HSE06 hybrid DFT predicts that MgHfCoGa (F-43m) (remark: doubtful: a missing or small moment may come from starting with too little spin, or none) has an electronic DOS in a window of about ±0.2 eV centered on the Fermi energy of 0.407 states/eV per atom, an average band velocity magnitude at EF of 3.378 10⁵ m/s, a GH of 47.25 GPa, a Hill-averaged Young's modulus of 125.5 GPa, a C11 of 153.2 GPa and a C12 of 106.2 GPa.
DFT (PBEsol) gives Ca2ZnF6 (P-3m1) a theoretical smallest valence-to-conduction band gap at the same k-point of 5.372 eV.
r2SCAN meta-GGA predicts that ZnTlAlSe2STe (P1) (remark: doubtful) has a me* of 0.19 mₑ.
r2SCAN meta-GGA gives Pd3RuSi8 (Pm-3m) a density of 5.759 g/cc, a mean nearest-neighbour distance of 2.447 Å, a cell parameter a of 5.708 Å and a mean distance d_avg of the 8 nearest atoms from the Ru site of 2.435 Å.
DFT (PBEsol) predicts that Ag2CdSiSeTe3 (Cm) (biaxial ε∥ = -3.6%, (100) plane) (remark: without LO-TO splitting) has a maximum zone-center phonon frequency (no LO-TO splitting) of 391 1/cm.
GW (G₀W₀@HSE06) gives BaSeI (Immm) a theoretical energy band gap of 4.07 eV.
SCAN+rVV10 predicts that Li3Hg2In3Te8 (P-4) has a me* of 0.12 mₑ.
DFT (PBEsol) gives RbCsAg3AuAs2 (Cm) a formation energy of -0.14 eV atom⁻¹.
r2SCAN meta-GGA gives ZnVO3 (Cmcm) (remark: doubtful) a me* of 1.88 mₑ.
Experimentally, unstrained Sb2Se3 (orthorhombic, Pnma) has a smallest direct gap of 1.17 eV (298 K). RS-DDH gives orthorhombic Sb2Se3 (biaxial ε∥ = -1%, (100) plane) a theoretical smallest valence-to-conduction band gap at the same k-point of 1.294 eV.
PET-MAD-S 1.6 (machine-learned potential) predicts that Ba3SrHf4O12 (Amm2) (+2.4% biaxial strain in the (001) plane) has a strain energy of 15.82 meV/atom and an average in-plane stress (tensile positive) of 7.151 GPa.
B1WC gives Ag2Al2STeSe2 (C2) a theoretical smallest valence-to-conduction band gap at the same k-point of 2.217 eV.
PET-OMAD-S (machine-learned potential) predicts that YInGe2O7 (C2) (biaxial ε∥ = +2%, (001) plane) has a strain energy of 5.539 meV/atom and an average in-plane stress (tensile positive) of 3.317 GPa.
Experimentally, CuNbO3 (C2/m) has a smallest direct gap of 2.09 eV (powder, diffuse reflectance). DD-r2SCANH predicts that CuNbO3 (C2/m) has a theoretical smallest valence-to-conduction band gap at the same k-point of 2.520 eV.
When unstrained Sn2S3 (Pnma) is measured, the volume is 23.28 Å³/atom (diffraction). DFT (PBEsol) gives ottemannite (Sn2S3) (Pnma) (+0.5% [010] uniaxial strain) a cell volume per atom of 22.9 A^3/atom.
DFT (PBEsol) predicts that Ir4Sn3Pb5 (P-43m) has a theoretical energy band gap of 0.00 eV.
DFT-LDA gives RbLi2Bi (Fm-3m) (remark: without LO-TO splitting) a maximum zone-center phonon frequency (no LO-TO splitting) of 241 1/cm.
DFT (PBEsol) predicts that Zr2P2O (C2/m) (-3% biaxial strain in the (100) plane) has a cell volume per atom of 17.3 A^3/atom.
DFT (PBEsol) predicts that LiGeNO (Pmmn) has a formation energy of -1.11 eV atom⁻¹.
In experiments on unstrained SnO2 (P42/mnm), the volume is 11.92 Å³/atom (diffraction). r2SCAN meta-GGA gives cubic SnO2 (Pa-3) (-0.5% [111] uniaxial strain) a cell volume per atom of 11.0 A^3/atom.
DFT-LDA gives sulvanite Cu3NbTe4 (P-43m) a cell volume per atom of 24.1 A^3/atom.
HSE06 hybrid DFT predicts that ScZr3N (Pm-3m) has a lowest optical-branch frequency at the BZ center (negative for an imaginary mode) of 56.77 1/cm.
DFT (PBEsol) predicts that K2MgH3F (Immm) (under an applied pressure of 3 GPa) has a total (electronic + ionic) dielectric constant of 6.7.
DD-r2SCANH predicts that SrGaAlS4 (P4/nbm) has a theoretical smallest valence-to-conduction band gap at the same k-point of 4.930 eV.
r2SCAN meta-GGA predicts that In2Al2PAs3 (P-4m2) (+2% biaxial (110) strain at constant perpendicular cell length) has a theoretical smallest valence-to-conduction band gap at the same k-point of 1.068 eV.
r2SCAN+SOC predicts that TaRuRhAl (I-4m2) has a cell volume per atom of 14.7 A^3/atom.
r2SCAN meta-GGA predicts that hexagonal MoP (+4.5% shear, axes [0001] and [11-20]) has a room-temperature resistivity of 11.6 μΩ·cm.
HSE06 hybrid DFT predicts that SrAg4Sb2 (R-3m) has an electronic DOS in a window of about ±0.2 eV centered on the Fermi energy of 0.097 states/eV per atom.
DFT (PBEsol) gives Ca2Ta2O7 (C2/m) (remark: without LO-TO splitting) a maximum zone-center phonon frequency (no LO-TO splitting) of 892 1/cm.
PET-OMat-S (machine-learned potential) gives Bi2VO5 (Cmc21) a lowest optical-branch frequency at the BZ center (negative for an imaginary mode) of 57.89 1/cm.
r2SCAN meta-GGA gives Mg2Cu2AsP (Imma) a theoretical energy band gap of 0.21 eV.
HSE06 hybrid DFT gives V5Ni (P2/m) (+1% biaxial strain in the (001) plane) an electronic DOS in a window of about ±0.2 eV centered on the Fermi energy of 0.837 states/eV per atom, a strain energy of 1.713 meV/atom and an average in-plane stress (tensile positive) of 1.734 GPa.